Computed values

Formula; Space group; System; Theory; Volume [Å³ per atom]; observed
AuSb2; Fm-3m; -; r²SCAN; 26.7; volume 24.57 Å³/atom (diffraction)
MnZnSb2O7; C2, No. 5; +0.8% uniaxial strain along [010]; r²SCAN; 14.3; -
Ba3SrNb2O9; P63/mmc, No. 194; at 2 GPa; CHGNet 0.3.0 (machine-learned potential); 16.9; Ba3SrNb2O9 (P63/mmc) at ambient pressure: volume 16.33 Å³/atom (diffraction)
Mg6SSe5; P3m1, No. 156; -; AM05; 26.3; -
InB3N2As2; Imm2, No. 44; -; PBE+D3(BJ); 15.0; -
Co4GeSi; R-3m, No. 166; -; PET-OMat-S (machine-learned potential); 12.8; -
NbCu; P4/nmm, No. 129; -; GGA-PBE; 15.5; -
AlBN2; P3m1, No. 156; -; GGA-PBE; 8.4; -
SnGeSiO6; P2, No. 3; -; GGA-PBE; 17.7; -
TiHfCN; R3m, No. 160; +3.6% uniaxial strain along [0001]; MACE-MPA-0 (machine-learned potential); 11.3; -
Ta4VC5; R-3m, No. 166; -; SevenNet-l3i5 (machine-learned potential); 10.8; -
rock salt lanthanum antimonide; -; -1% biaxial strain in the (001) plane; GGA-PBE; 34.4; unstrained LaSb (Fm-3m): volume 34.17 Å³/atom (diffraction)
Co3Al5; Pm, No. 6; -2% biaxial strain in the (001) plane; PET-OMat-S (machine-learned potential); 12.6; -
zinc silicon nitride; R-3m, No. 166; -; GGA-PBEsol; 8.5; -
Ag3In3Bi2; Pmm2, No. 25; at 4 GPa; GGA-PBE; 23.4; -
W3Mo2N5; Amm2; -; GGA-PBEsol; 10.0; -
Ge3Si2; R3m, No. 160; -; Tersoff (force field); 21.5; -
rock-salt LiCl; Fm-3m; -; r²SCAN; 16.5; volume 17.00 Å³/atom (diffraction)
Na6SnWO8; P2; -; PET-OMat-S (machine-learned potential); 12.8; -
Si2CGe; Pm, No. 6; -2.25% biaxial strain in the (001) plane; GGA-PBEsol; 14.4; -
spinel Y2CdS4; Fd-3m; -; GGA-PBE; 25.7; -
Ga3Al2InN3P3; P31m, No. 157; +1.5% biaxial strain in the (11-20) plane; GGA-PBEsol; 16.1; -
CaMnO2; C2/m; -2.4% biaxial strain in the (001) plane; rigid-ion Morse (force field); 12.0; -
Li2MnO2F; Cc, No. 9; +1% biaxial strain in the (001) plane; CHGNet 0.3.0 (machine-learned potential); 9.5; -